DFT results

DFT (r2SCAN) predicts that AgAuSn₈ in C222, #21 (-1% (100) biaxial strain) has a volume per atom of 25.4 Å3/atom.
DFT (PBEsol) gives CsCuClI in Cmcm, #63 a volume per atom of 31.8 Å3/atom.
DFT (r2SCAN) predicts that LaYCu2O6 in R32 has a volume per atom of 11.1 Å3/atom.
MS0 gives Ca4AsPF2 in Pmm2 a volume per atom of 22.2 Å3/atom.
DFT (PBEsol) predicts that BaB2SiS6 in P1 has a volume per atom of 18.6 Å3/atom.
PET-MAD-S 1.6+D3(BJ) (machine-learned potential) gives GePbN₂O in Cm, #8 a volume per atom of 16.7 Å3/atom.
hybrid DFT (HSE06) gives Cd4S2SeTe in P-4m2 a volume per atom of 28.6 Å3/atom.
r2SCAN+D3(BJ) gives InGaAlBP₄ in I4̄, #82 a volume per atom of 18.8 Å3/atom.
SevenNet-l3i5 (machine-learned potential) gives AgLiHgSiSe₄ in I4̄, #82 a volume per atom of 26.0 Å3/atom.
DFT (PBEsol) predicts that In7PAs6 in R3m has a volume per atom of 27.8 Å3/atom.
SCAN gives CaRhSi in P4/nmm, #129 a volume per atom of 19.4 Å3/atom.
DFT-LDA predicts that 4H-ZnS in P6₃mc, #186 has a volume per atom of 18.7 Å3/atom. As measured, ZnS (P63mc) has a volume of 19.81 Å³/atom (4-layer polytype, diffraction).
r2SCAN+rVV10 gives RhNi₂Zn₃ in P4/mmm, #123 a volume per atom of 12.0 Å3/atom.
DFT (PBEsol) gives NaLiZrSe₃ in C2/m, #12 a volume per atom of 21.8 Å3/atom.
MS1 predicts that Si4C3Ge in P-43m has a volume per atom of 12.7 Å3/atom.
optB88-vdW predicts that V₂RhSi₂ in P4/mbm, #127 has a volume per atom of 13.4 Å3/atom.
PET-OMAD-S (machine-learned potential) predicts that Sc3InGaN5 in R3m has a volume per atom of 11.1 Å3/atom.
MACE-MPA-0 (machine-learned potential) predicts that Cs2KRbCa4Sb4 in I4mm has a volume per atom of 41.1 Å3/atom.
SevenNet-l3i5 (machine-learned potential) predicts that Cs₃H₂F in Immm, #71 has a volume per atom of 33.2 Å3/atom.
MACE-MPA-0 (machine-learned potential) gives ilmenite-type ZnSiO₃ (-0.75% strain applied along the [11̄00] axis) a volume per atom of 9.3 Å3/atom. Experimentally, unstrained ZnSiO3 (C2/c) has a volume of 11.05 Å³/atom (diffraction).
PET-MAD-S 1.6 (machine-learned potential) predicts that Hf₆PtAl₂ in P6̄2m, #189 (at 4 gigapascals) has a volume per atom of 19.4 Å3/atom.
BEEF-vdW predicts that Sc₄Ir₂Pt in R3̄m, #166 has a volume per atom of 19.2 Å3/atom.
HISS predicts that C15 TaV₂ (+0.8% (111) biaxial strain) has a volume per atom of 14.6 Å3/atom. Experimentally, unstrained TaV2 (Fd-3m) has a volume of 15.29 Å³/atom (diffraction).
PBEsol+D3(BJ) predicts that N in C2/c, #15 (at 4 gigapascals) has a volume per atom of 13.9 Å3/atom.
r2SCAN+SOC predicts that TaNb₂Mo₂Rh in I4mm, #107 (at 16 gigapascals) has a volume per atom of 15.5 Å3/atom.
hybrid DFT (HSE06) predicts that Ca4Cu4Sb3As in I4mm has a volume per atom of 22.4 Å3/atom.
SOGGA11 gives MgCd₂SSe₂ in Cmc2₁, #36 a volume per atom of 28.7 Å3/atom.
PET-OMat-S (machine-learned potential) predicts that YCuOSe in P4/nmm, #129 (at 5 gigapascals) has a volume per atom of 15.7 Å3/atom.
DFT (r2SCAN) gives Ba₂SrMn₂O₈ in R3̄m, #166 (-1.5% (0001) biaxial strain) a volume per atom of 14.8 Å3/atom.
DFT (PBEsol) predicts that TiSiC2 in P63mc has a volume per atom of 11.6 Å3/atom.
PET-MAD-S 1.6 (machine-learned potential) gives NbMo₂W in P4/mmm, #123 a volume per atom of 16.3 Å3/atom.
DFT (PBEsol) predicts that Sn2Zn2S3Se in P3m1 has a volume per atom of 25.9 Å3/atom.